CeNi4Cd (space group F-43m) (uniaxial [001] strain of -0.75%) was studied in PET-OMat-S (machine-learned potential), where its energy relative to the unstrained cell equals 0.272 meV/atom and its uniaxial stress, positive in tension equals -0.791 GPa.
Within DFT-PBEsol, a sheet of Hg3AsSe4I (+0.5% biaxial strain in its plane) is found to have a mean distance to the nearest neighbour of 2.555 Å, a height between the outermost atoms of 3.505 Å, a shortest distance from I to its first shell of neighbours of 3.052 Å and a longest distance from I to its first shell of neighbours of 3.052 Å.
ScPO4 (scandium phosphate) (space group I-4) was studied in DFT (r2SCAN), where its computed smallest direct gap equals 5.794 eV.
alpha-nickel(II) sulfide was studied in DFT (LDA), where its volume equals 12.3 Å³ per atom. In the lab, NiS (P63/mmc) shows a volume of 13.60 Å³/atom (diffraction).
high-temperature clinoenstatite (magnesium metasilicate) was studied in DFT-PBE, where its shortest distance from O to its first shell of neighbours equals 1.608 Å and its longest distance from O to its first shell of neighbours equals 1.682 Å.
MnS (manganese(II) sulfide) (space group Cmc21) (uniaxial [001] strain of -1%) was studied in DFT-PBEsol, where its lattice constant a equals 3.825 Å, its lattice constant b equals 6.457 Å, its lattice constant c equals 6.258 Å, its density equals 3.739 g/cm³, its mean distance to the nearest neighbour equals 2.316 Å and its shortest distance from Mn to its first shell of neighbours equals 2.316 Å. In experiments on unstrained MnS (cubic), the density is 3.99 g/cm³ (298 K).
SnGe2Te3 (space group P-3m1) (uniaxial [11-20] strain of +4.5%) was studied in DFT-PBEsol, where its volume equals 28.0 Å³ per atom.
Nb7Pt6 (space group R-3m) was studied in RPBE, where its density of states within about 0.4 eV of the Fermi level equals 0.892 states/eV per atom.
Within DFT-PBEsol, W2MoN3 (space group R32) (R32 site ordering, fraction of unlike pairs = 42%) is found to have a volume of 10.0 Å³ per atom.
Within PBE+U, BaSc2TiO6 (space group R32) is found to have an electron effective mass of 1.08 electron masses.
Within DFT-PBEsol, CaTe (space group P63/mmc) is found to have a density of 3.606 g/cm³, a mean distance to the nearest neighbour of 3.086 Å, a lattice constant a of 5.345 Å, a lattice constant c of 6.241 Å and a mean distance from the Ca site to its 4 nearest neighbours of 3.095 Å. Experiment gives CaTe (B1, Fm-3m) a density of 4.33 g/cm³.
rock-salt tantalum carbide (space group Fm-3m) was studied in DFT-PBE, where its density of states within about 0.2 eV of the Fermi level equals 0.315 states/eV per atom and its mean Fermi velocity equals 9.614 10⁵ m/s.
Within WC, NaLiNb2O6 (space group R3) is found to have a hole mass (harmonic mean over directions) of 2.845 m_e.
Ti3Pt3GeSi2 (space group P-62m) (+1% (0001) biaxial strain) was studied in PET-OMat-S (machine-learned potential), where its energy relative to the unstrained cell equals 1.842 meV/atom and its mean in-plane stress, positive in tension equals 1.779 GPa.
A two-dimensional crystal of TiPtSTe3 was studied in DFT-PBEsol (remark: doubtful), where its work function equals 4.41 eV.
Within PET-MAD-S 1.6 (machine-learned potential), Ge9Si (space group I-4m2) (+2.4% shear, axes [001] and [100]) is found to have a lowest optical phonon at the zone centre (negative if imaginary) of 59.44 cm⁻¹.